Calculated properties

Within DFT-PBEsol, CsNiCl3-type cesium cadmium tribromide (under uniaxial strain of -0.5% in the [0001] direction) is found to have a frequency of the lowest Γ-point optical mode (negative values denote imaginary frequencies) of 22.10 cm^-1, an ε∞ (isotropic average) of 3.578, a static refractive index n(0) averaged over directions of 1.892 and a signed birefringence (nε − nω) of 0.042. Experiment gives unstrained CsCdBr3 (P63/mmc) a refractive index of 1.76 (at 1000 nm, quoted in a review table).
Within GFN1-xTB (tight binding), CoNi3Si4 (space group Pm) (remark: doubtful: it relaxed to a cell whose proportions differ from the given one's by over 8%) is found to have an atomic volume of 13.3 Å^3/atom.
Within DFT-PBE, HfO2 (space group P42/nmc) (+2% biaxial strain in the (001) plane) is found to have a cell parameter a of 3.661 Å, a unit cell dimension c of 5.191 Å, a mass density of 10.05 g/cm3, a mean nearest-neighbour distance of 2.083 Å, a minimum first-shell coordination distance d_min of O of 2.083 Å and a maximum distance from O to its first-shell neighbors of 2.083 Å. Experimentally, unstrained HfO2 (phase not stated) has a density of 10.2 g/cm³.
Within DFT-PBE, AlGa₃In₄N₈ (space group Pm) (+2% (001) biaxial strain) is found to have a maximum distance from Al to its first-shell neighbors of 1.998 Å and a strain perpendicular to the (001) plane of -1.587 %.
Within DFT-PBEsol, In3B5N8 (space group Pmm2) (remark: doubtful: it includes the strain energy of another functional's geometry) is found to have an E_f of -0.18 eV per atom.
Within DFT-PBE, Cu₂GaO₄Sc (space group P-3m1) is found to have a bulk modulus B0 of 140 GPa.
MgNiZn (space group Imma) was studied in PET-OMat-S (machine-learned potential), where its atomic volume equals 14.6 Å^3/atom.
O₅Sr₂W (space group Pnma) (+3% (001) biaxial strain, out-of-plane dimension fixed) was studied in DFT-PBE, where its calculated band-gap energy equals 2.86 eV. As measured, unstrained O5Sr2W (Pna21) has a band gap of 4.0 eV (powder, UV-vis diffuse reflectance).